Calculated properties

Within PBE+D3(BJ), a freestanding sheet of ordered InSe₀.₅S₀.₅ (P3̄m1) (2 monolayers) is found to have a calculated energy gap of 1.24 eV.
A freestanding sheet of ordered GeSe₀.₅S₀.₅ was studied in PBEsol, where its calculated energy gap equals 1.25 eV.
Within PBE+D3(BJ), a sheet of WS2 (P63/mmc) (1 layer) is found to have a calculated energy gap of 1.93 eV. Experimentally, WS2 (monolayer, P63/mmc) has a band gap of 2.41 eV (monolayer, 20 K, reflectance contrast spectroscopy).
MgKSb(1 0 0) surface (P4/nmm) (film 9.7 angstroms in thickness) was studied in PBE, where its calculated energy gap equals 0.96 eV.
AlGaO₃(1 0 0) surface (Pmn2₁) (film 10.7 angstroms in thickness) was studied in HSEsol (remark: doubtful: the cells may differ in a second way, such as a distortion that only some of them made, so their differences needn't come from the stated change), where its calculated energy gap equals 4.15 eV. When AlGaO3 (alloy, R-3c) is measured, the band gap is 6.45 eV (film, XPS energy-loss onset).
BiCa₁₂P₂Sb₃O₃ (Fmm2) was studied in PBE, where its calculated energy gap equals 1.02 eV.
Within HSE06@PBE, ZB GaAs is found to have a calculated energy gap of 1.25 eV. Experimentally, it has a band gap of 1.43 eV (zincblende).
Within PBEsol, the (001) surface of AuSb2 (Pa-3) (13.6 Å film) is found to have a calculated energy gap of 0.00 eV. When bulk AuSb2 (Pa-3) is measured, the band gap is 0 eV (a metal, no gap).
Within PBE, the (11-20) surface of Al2CS (R3m) (3.5 Å film) is found to have a calculated energy gap of 1.84 eV.
Within PBE, In₂MgN₂ (R3̄m) (remark: doubtful: the gap is so narrow that the bands may be crossed or inverted) is found to have a calculated energy gap of 0.09 eV.
The (110) surface of chalcopyrite BeSnAs2 (I-42d) (7.9 Å film) was studied in r2SCAN+rVV10, where its calculated energy gap equals 0.69 eV.
AlNiMnSi(1 1 0) surface (F4̄3m) (film 8.0 angstroms in thickness) was studied in PBE, where its calculated energy gap equals 0.00 eV.
Within r2SCAN+D3(BJ), a freestanding sheet of ordered GaSe₀.₇₅S₀.₂₅ (Cm) (2 monolayers) is found to have a calculated energy gap of 2.10 eV.
Within r2SCAN+D3(BJ)-ATM, NbTa₅(1 0 0) surface (P2/m) (film 11.3 angstroms in thickness) is found to have a calculated energy gap of 0.00 eV.
AlKF₄(1 0 0) surface (I4̄m2) (film 7.3 angstroms in thickness) was studied in r2SCAN+rVV10, where its calculated energy gap equals 7.57 eV.
cubic Ag₂O(1 1 1) surface (film 5.4 angstroms in thickness) was studied in PBE+D3(BJ), where its calculated energy gap equals 0.71 eV. As measured, bulk Ag2O (Pn-3m) has a band gap of 1.2 eV (300 K).
ordered Ga₀.₅Al₀.₅N(112̄0) surface (P3m1) (film 4.8 angstroms in thickness) was studied in HSE06@PBE, where its calculated energy gap equals 2.70 eV.
Within LDA (VWN), AlGa₂ScO₆ (R3) is found to have a calculated energy gap of 3.63 eV.
Al₂Ga₃InP₆ (C2) was studied in r2SCAN, where its calculated energy gap equals 1.88 eV.
Within PBE0@PBE, gamma-SnF₂(0 0 1) surface (film 10.2 angstroms in thickness) is found to have a calculated energy gap of 4.63 eV.
WTa(0 1 0) surface (P2/m) (film 11.3 angstroms in thickness) was studied in PBEsol, where its calculated energy gap equals 0.00 eV.
Within HSE06@PBE, BiNbLi₂O₆ (R3̄) is found to have a calculated energy gap of 2.85 eV.
Within PBEsol+D3, a freestanding sheet of paraguanajuatite (Bi₂Se₃) (2 monolayers) is found to have a calculated energy gap of 0.48 eV. Experimentally, Bi2Se3 (tetradymite-type layered, R-3m) has an optical gap of 0.63 eV (few layers, film, 3 layers, optical absorption).
Within PBE, AlRu₂Mo (Fm3̄m) is found to have a calculated energy gap of 0.00 eV.
SnSiGe₂O₈ (P1̄) was studied in PBE0@PBE, where its calculated energy gap equals 4.52 eV.
Within PBE0@PBE, the (110) surface of rutile ZnF2 (P42/mnm) (13.6 Å film) is found to have a calculated energy gap of 6.45 eV. In experiments on bulk ZnF2 (P42/mnm), the band gap is 7.0 eV.
Cd₂SrAs₂(0001) surface (P3̄m1) (film 7.3 angstroms in thickness) was studied in PBEsol, where its calculated energy gap equals 0.27 eV.
Within PBE+D4, GaBP₂(112̄0) surface (P3m1) (film 3.5 angstroms in thickness) is found to have a calculated energy gap of 1.29 eV.
Within vdW-DF-cx, C54 TiGe₂(0 0 1) surface (film 10.9 angstroms in thickness) is found to have a calculated energy gap of 0.00 eV. In experiments on bulk TiGe2 (Fddd), the band gap is 0 eV (metallic, no gap).
A (100) surface slab of Ga₃Ta (~10 Å thick, outermost Ga replaced by Al) was studied in revPBE, where its calculated energy gap equals 0.00 eV.
Ag₃Pt (Pm3̄m) was studied in PBE, where its calculated energy gap equals 0.00 eV.
Within PBEsol, NbTaV2O8 (Pm) is found to have a calculated energy gap of 0.00 eV.